Simulation summary

Ca3N2 (R-3c) was studied in HSE, where its theoretical band-gap energy equals 1.7 eV. When Ca3N2 (α, anti-bixbyite, Ia-3) is measured, the band gap is 1.55 eV.
Within LDA, the (010) surface plane of Rb2TiF5 (Immm) (film 12.6 angstroms in thickness) is found to have a DOS within ~0.2 eV of EF of 0.527 states/eV per atom, a spin polarisation of the electronic states near the Fermi level of 96.76 % and a largest on-site spin moment of 1.000 μ_B.
A neutral Si monovacancy in ScNb2Si2 (P4/mbm) (calculated in a cell of 30 atoms) was studied in r²SCAN, where its mean outward relaxation of the nearest neighbours around the defect equals 0.006 Å and its maximum host-atom displacement Δr_max equals 0.076 Å.
AlTaSe3S (C2/m) was studied in HSE06+D3(BJ), where its theoretical band-gap energy equals 0.0 eV.
The (100) surface plane of Zr2Al3 (Fdd2) (film 9.6 angstroms in thickness) was studied in GGA-PBEsol, where its work function φ equals 3.9 eV.
Within GGA-PBEsol, substitutional Bi on the Se site in Na3NbS2Se2 (Fmm2) (1/8 substitution) is found to have a total spin moment per cell of 1 μ_B and a largest on-site spin moment of 0.292 μ_B.
Within LDA, a neutral Ca monovacancy (next to 6 Ba and 6 Ca) in Ba4Ca5 (I4/mmm) (calculated in a cell of 27 atoms) is found to have a DOS within ~0.4 eV of EF of 1.468 states/eV per atom.
Sr4Bi2O (I4/mmm) was studied in M06-SX, where its theoretical band-gap energy equals 1.4 eV.
A neutral Nb vacancy (site 1 of 4) in TaNb7As3P5 (C2) (32-atom cell, from the pure elements) was studied in optB88-vdW (remark: doubtful: it includes the strain energy of another functional's geometry), where its energy of formation equals 3.7 eV.
Within GGA-PBEsol, Hf2Pt3Pd3 (P63/mmc) is found to have a DOS within ~0.4 eV of EF of 0.171 states/eV per atom.
Hg substituting for Na in Na2ZnSn2S6 (Fdd2) (1 in 8) was studied in GGA-PBEsol, where its substitution energy E_sub equals 2.8 eV.
Within HSEsol, Hf2Ti3CN4 (I4mm) is found to have a theoretical band-gap energy of 0.0 eV.
The (100) surface plane of LaRuPdSi2 (I-4m2) (film 6.2 angstroms in thickness) was studied in GGA-PBEsol, where its specific surface energy equals 1.8 J/m2.
Within BEEF-vdW, the (10-11) surface plane of hcp Ag (film 4.4 angstroms in thickness) is found to have a work function φ of 4.7 eV. Measurements on Ag (Fm-3m) find a work function of 4.6 eV.
Within rigid-ion Morse (force field), Li2SiO3 (Cmc21) is found to have an atomic volume of 10 Å³ per atom. When it is measured, the volume is 9.83 Å³/atom (298 K, diffraction).
Within r²SCAN, FeCu4Pd4 (I4/mmm) is found to have a volumetric mass density of 10.26 g/cm3, a mean nearest-neighbour (NN) spacing of 2.531 Å, a cell parameter a of 7.843 Å, a c lattice constant of 3.873 Å and a mean nearest-neighbour (NN) distance of copper for a coordination number of 12 of 2.640 Å.
Within vdW-DF2, substitutional Zn on the Pt site in PtAg3 (Pm-3m) (1/8 substitution) (remark: doubtful: it includes the strain energy of another functional's geometry) is found to have a substitution energy E_sub of 0.0 eV.
Within r²SCAN+D3(BJ), the (010) surface plane of Mg2SiO4 (Fddd) (film 4.7 angstroms in thickness) is found to have an ionization potential of 7.5 eV.
Within vdW-DF-C09, the (10-11) surface plane of Hf2CN4 (P-3m1) (film 5.7 angstroms in thickness) is found to have an ionization potential of 5.6 eV.
VMo4 (C2/m) was studied in GGA-PBEsol, where its B0 equals 267 GPa.
Substitutional Sn on the Si site (site 5 of 5) in HfCo2NiSi5 (P3m1) (1/20 substitution) was studied in GGA-PBEsol, where its DOS within ~0.4 eV of EF equals 0.382 states/eV per atom.
Substitutional vanadium on the W site (next to 6 Se) in W3MoSe3Te5 (P3m1) (1/9 substitution) was studied in SOGGA11, where its theoretical largest Eg near the Fermi energy equals 0.242 eV and its theoretical gap between the highest occupied and lowest unoccupied levels equals 0.000 eV.
Within r²SCAN, neutral Li at an interstitial site in AgTlSnF6 (P312) (27-site supercell, all Δμ = 0 relative to the elemental phases) is found to have an energy of formation of -2.1 eV.
Within r²SCAN, the (100) surface plane of InGa2As2Sb (Imm2) (film 8.4 angstroms in thickness) is found to have a CBM depth below vacuum of 3.8 eV.